How well do first-principles methods describe CrVMoO7 (P-1)?

Néel temperature
- calculated, r²SCAN+U: 19 K
- lab: 26.5 K (for Cr, of the Cr moments, from the heat capacity, on a pressed pellet)

Highest zone-center phonon (calculated without LO-TO splitting)
- calculated, r²SCAN+U: 1002 cm⁻¹
- lab: 982 cm⁻¹ (powder, FT-Raman spectroscopy)

Volume
- calculated, r²SCAN: 13.9 Å³/atom
- calculated, r²SCAN+U: 13.97 Å³/atom
- calculated, r²SCANh: 13.83 Å³/atom
- calculated, HSE06: 13.97 Å³/atom
- calculated, PBE+U: 14.82 Å³/atom
- calculated, PBE: 14.25 Å³/atom
- lab: 13.93 Å³/atom (293 K, diffraction)
- lab: 13.91 Å³/atom (153 K, diffraction)